DFT results

[r²SCAN+rVV10] CuGaI₂Br₂ (No. 5): cell volume per atom = 32.1 A^3/atom
[r²SCAN+U+rVV10] V₂SBr₄ (No. 15): cell volume per atom = 29.0 A^3/atom
[GGA-PBE] Sc₂PdTe (No. 225): cell volume per atom = 20.8 A^3/atom
[r²SCAN] Ag₂Cu₇O₈ (No. 10): cell volume per atom = 12.9 A^3/atom
[r²SCAN+rVV10] LiDyS₂ (No. 166): cell volume per atom = 20.2 A^3/atom
[r²SCAN] Ta₂WRu (No. 225): cell volume per atom = 16.2 A^3/atom
[r²SCAN] ZnAu₂RhO₄ (No. 10): cell volume per atom = 12.5 A^3/atom
[GGA-PBE] Ta₅C₄ (No. 87): cell volume per atom = 12.2 A^3/atom
[r²SCAN] LaFeN2 (I-42d): cell volume per atom = 14.3 A^3/atom
[r²SCAN+rVV10] CsSbBr₆ (No. 15): cell volume per atom = 33.5 A^3/atom
[GGA-PBE] KLaTe₂ (No. 166): cell volume per atom = 39.7 A^3/atom; vs observed: volume 38.36 Å³/atom (diffraction)
[GGA-PBE] FeRhSb (F-43m): cell volume per atom = 18.6 A^3/atom